Simulation summary

We ran DFT (LDA) on BiSnSbTe4 (R3m) (remark: doubtful: the gap is so narrow that the bands may be crossed or inverted) and found that its theoretical band gap is 0.13 eV.
When Na2YAuI6 (Fm-3m) is calculated with DFT-HSE06, the theoretical band gap is 2.22 eV.
When Al2GaN3 (alloy, P63mc) is measured, the band gap is 4.87 eV (film, optical transmittance and reflectance). We ran GW (G0W0 from PBE) on Al2GaN3 (P3m1) (uniaxially strained by +3% along [0001]) and found that its theoretical min. direct gap is 3.856 eV.
When a sheet of TiSSe is calculated with DFT-PBEsol, the vacuum work function is 5.48 eV.
When rock-salt HfN (Fm-3m) is calculated with r2SCAN+SOC, the average DOS within approximately ±0.2 eV of the Fermi level is 0.293 states/eV per atom and the average electron speed at the Fermi level is 11.00 10⁵ m/s.
When Zn2SeS (P3m1) (P3m1 ordering, 38% unlike pairs) is calculated with MACE-MPA-0 (machine-learned potential), the ΔE relative to the P3m1 ordered structure (25% unlike pairs) is 0.310 meV/atom.
We ran PET-OMAD-S (machine-learned potential) on K4AsI (I4/mmm) and found that its lowest ω_opt(Γ) (< 0 if imaginary) is 28.19 cm-1.
We ran MACE-MPA-0 (machine-learned potential) on HfSrSe3 (Pm-3m) and found that its GH is 26.57 GPa, its VRH-averaged elastic modulus E is 69.97 GPa, its elastic stiffness constant C11 is 118.9 GPa, its elastic stiffness constant C12 is 35.98 GPa, its elastic stiffness constant C44 is 19.57 GPa and its Hill-averaged Poisson ratio is 0.317.
When BaCu2O2 (I4_1/amd) is calculated with MACE-MPA-0 (machine-learned potential), the formation energy per atom is -1.43 eV atom⁻¹.
When TaBSi2 (P3m1) is calculated with DFT-PBEsol, the bulk modulus B is 169 GPa.
In experiments on SiO2 (C2221), the volume is 15.08 Å³/atom (diffraction). We ran DFT-r2SCAN on SiO2 (C222_1) and found that its V/N is 14.9 Å3/atom.
We ran DFT-PBE on GeSi7 (P-43m) (-2.4% equibiaxial strain in (001)) and found that its V/N is 20.3 Å3/atom.